Crystal	Symmetry	System	Method	Remark	Result	expt.
Cu3Au-type PtMn3	-	-	hybrid DFT (HSE06)	doubtful: the cells may differ in a second way, such as a distortion that only some of them made, so their differences needn't come from the stated change; without LO-TO splitting	maximum zone-center phonon frequency (no LO-TO splitting) 257 1/cm	-
AlYF6	Fm-3m	-	DFT (PBEsol)	-	lowest ω_opt(Γ) (< 0 if imaginary) 23.25 1/cm; direction-averaged optical dielectric constant 1.968; static refractive index n(0) averaged over directions 1.403; double refraction (n_e − n_o) 0.000	-
TiHfB4	P6/mmm	-	mBEEF	-	heat of formation -1.03 eV/atom	-
LaRbSSe	R3m	-	PET-OMat-S (machine-learned potential)	-	B_0 33 GPa	-
Al4CdP4Te	R3m	-1% uniaxial strain along [11-20]	vdW-DF-cx	doubtful: the gap is so narrow that the bands may be crossed or inverted	calculated E_gap 0.07 eV	-
Ga2In2PSbAsN	Pm	-	PET-OMat-S (machine-learned potential)	-	volume per atom 23.5 A^3/atom	-
AuPt3Ca2	R-3m	-	hybrid DFT (HSE06)	-	B_0 126 GPa	-
InGaAlP3	Cm	-	AM05	-	hole conductivity effective mass (directional harmonic mean) 0.256 m0	-
RbBrF	I4/mmm	on the lattice of RbIF	DFT (PBEsol)	-	calculated E_gap 2.02 eV	-
CrYF6	R-3	on the lattice of BiCrF6	r2SCAN+rVV10	-	highest spin moment of any atom 2.549 μB	-
SnZnBa2	Fm-3m	-	DFT (PBEsol)	-	volume per atom 34.8 A^3/atom	-
Sn3CdTeSSe2	Amm2	-	DFT (r2SCAN)	-	lowest ω_opt(Γ) (< 0 if imaginary) -69.61 1/cm	-
Hf3Co	P4/mmm	-	DFT (r2SCAN)	without LO-TO splitting	maximum zone-center phonon frequency (no LO-TO splitting) 149 1/cm	-
Cu2PdFe	P4mm	-	DFT (LDA)	-	D(E) averaged from about 0.2 eV below to about 0.2 eV above E_F 0.656 states/eV per atom; mean Fermi speed 3.969 10⁵ m/s; spin polarization near the Fermi level -46.21 %; highest spin moment of any atom 2.656 μB	-
LaCuSb	P63/mmc	-	DFT (PBEsol)	-	D(E) averaged from about 0.2 eV below to about 0.2 eV above E_F 0.856 states/eV per atom; Hill-averaged shear modulus G_H 48.02 GPa; modulus of elasticity (Hill average) 120.6 GPa; single-crystal elastic constant C11 162.9 GPa; single-crystal elastic constant C12 66.63 GPa; single-crystal elastic constant C13 50.94 GPa	-
TiTaWAl	Pmmm	-	HISS	-	calculated E_gap 0.00 eV	-
InNi6Ti	P4/mmm	-	DFT (LDA)	-	D(E) averaged from about 0.2 eV below to about 0.2 eV above E_F 0.777 states/eV per atom	-
Al5InAs3Sb3	P3m1	-0.5% biaxial strain in the (11-20) plane	hybrid DFT (HSE06)	-	calculated E_gap 1.06 eV	-
BC8 Si	-	-	DFT (r2SCAN)	without LO-TO splitting	maximum zone-center phonon frequency (no LO-TO splitting) 457 1/cm	Si (diamond, Fd-3m): highest zone-centre phonon 15.56 THz (Raman spectroscopy)
InNi	P6/mmm	on the lattice of CuIn	HSEsol	-	lowest ω_opt(Γ) (< 0 if imaginary) 77.41 1/cm	-
Ag3CuNi	Cm	at 16 GPa	r2SCAN+rVV10	-	D(E) averaged from about 0.2 eV below to about 0.2 eV above E_F 0.368 states/eV per atom	-
Bi2O2Te	I4/mmm	+3% uniaxial strain along [001]	WC	-	D(E) averaged from about 0.2 eV below to about 0.2 eV above E_F 0.082 states/eV per atom	-
Zn2Be2Se3S	Cm	-	DFT (r2SCAN)	-	volume per atom 19.0 A^3/atom	-
TaAuCu	P-6m2	-	DFT (PBEsol)	-	heat of formation -0.07 eV/atom	-
ZnCd2MgS3O	Pm	-	MACE-MPA-0 (machine-learned potential)	-	B_0 61 GPa	-
Al3ScSi2O10	Pnn2	-	r2SCAN+rVV10	-	average electron effective mass 0.58 m0	-
In2Al2P3As	R3m	+2% uniaxial strain along [0001]	PET-OMat-S+D3(BJ) (machine-learned potential)	-	volume per atom 23.6 A^3/atom	-
SnV2	I4/mmm	-	DFT (PBEsol)	-	Debye temperature Θ_D from the average sound velocity 427.9 K	-
KHS	P2_1/m	+1.2% biaxial strain in the (001) plane	DFT (r2SCAN)	-	longest center-to-vertex distance in the H coordination polyhedron 1.345 Å; strain along the (001) plane normal -0.395 %	-
TiLi2O3	Cmmm	-	WC	-	heat of formation -2.78 eV/atom	TiLi2O3 (C2/c): formation enthalpy -2.884 eV/atom (298 K, Kubaschewski's thermochemical tables)
Ag2LiGe	Fm-3m	-	hybrid DFT (HSE06)	-	calculated E_gap 0.00 eV	-
WMoNaCs3O8	P3m1	-1% biaxial strain in the (0001) plane	DFT (PBEsol)	-	strain-induced change in total energy 0.797 meV per atom; average in-plane stress (tensile positive) -0.645 GPa	-